DFT results

formula	space group	case	functional	remark	net moment [μB/atom]	experiment
tetragonal Fe<sub>2</sub>Pd<sub>3</sub>Au	#123	(110) surface, 7.7-Å-thick slab	LDA	-	1.18	-
rhombohedral Mn<sub>3</sub>Cr<sub>5</sub>Fe<sub>3</sub>Si<sub>5</sub>	#160	-	PBEsol	doubtful	0.01	-
trigonal NaLiNiO<sub>2</sub>	#156	-	PBEsol	-	0.40	-
tetragonal Zr<sub>5</sub>FeZn<sub>4</sub>	#123	(110) surface, 9.2-Å-thick slab	r²SCAN	-	0.32	-
Rh3Ni4	I4/mmm	-	LDA	-	0.32	-
rhombohedral MnPdS<sub>2</sub>	#166	(10-10) surface, 3.6-Å-thick slab	HISS	-	0.85	-
tetragonal Co<sub>3</sub>CuAl<sub>2</sub>	#99	(110) surface, 3.9-Å-thick slab	r²SCAN+rVV10	-	0.81	-
rhombohedral Fe<sub>2</sub>Co<sub>2</sub>Ge	#166	-	LDA	-	1.51	-
hexagonal KCoCl<sub>3</sub>	#194	(10-10) surface, 11.8-Å-thick slab	HSE06	-	0.60	-
monoclinic Ba<sub>2</sub>V<sub>2</sub>Ni<sub>2</sub>As<sub>3</sub>P	#5	-	SOGGA	-	0.20	-
tetragonal TiAu<sub>2</sub>Al	#123	(110) surface, 4.3-Å-thick slab	PBEsol	-	0.28	-
monoclinic CoFePtNi	#10	-	BEEF-vdW	-	1.39	Fe0.25Co0.25Ni0.25Pt0.25 (alloy, Fm-3m): saturation moment per atom = 1.456 μB (50 K, isothermal magnetization curve)
monoclinic KOsOBr<sub>4</sub>	#12	sheet, 1L	vdW-DF-cx	doubtful	0.00	-
SmOs2	P63/mmc	-	PBEsol	-	1.71	saturation moment per atom = 0.067 μB (MgZn2 type, 0 K)
CrRh2	P63/mmc	(10-10) surface, 4.6 Å film	PBEsol	doubtful	0.16	-
tetragonal CrAl<sub>8</sub>	#139	(001) surface, 3.9-Å-thick slab	HSE06	-	0.46	-
Pd<sub>4</sub>AgSn	-	(100) film, ≈8-Å-thick layer with the outermost Pd substituted by Ni, indices in the ordered crystal's lattice basis	TM	-	0.09	-
monoclinic U<sub>2</sub>SbAsSe<sub>2</sub>	#11	(010) surface, 8.0-Å-thick slab	PBEsol	-	0.75	-
rhombohedral KNdS<sub>2</sub>	#166	-	r²SCAN	-	0.75	-
orthorhombic TaTiCo<sub>6</sub>	#25	-	r²SCAN	doubtful	0.88	-
orthorhombic europium(II) hydride	#62	(010) surface, 3.6-Å-thick slab	PBEsol	-	2.33	-
monoclinic iron(II) fluoride	#12	(110) surface, 6.5-Å-thick slab	HISS	not the ground state	1.33	-
tetragonal Co<sub>3</sub>Pt<sub>4</sub>Cu	#123	(110) surface, 9.5-Å-thick slab	r²SCAN	-	0.96	-
TbPd2Sn	-	(110) film, about 10 Å thick	r²SCAN	doubtful: the cell isn't fully relaxed	1.54	-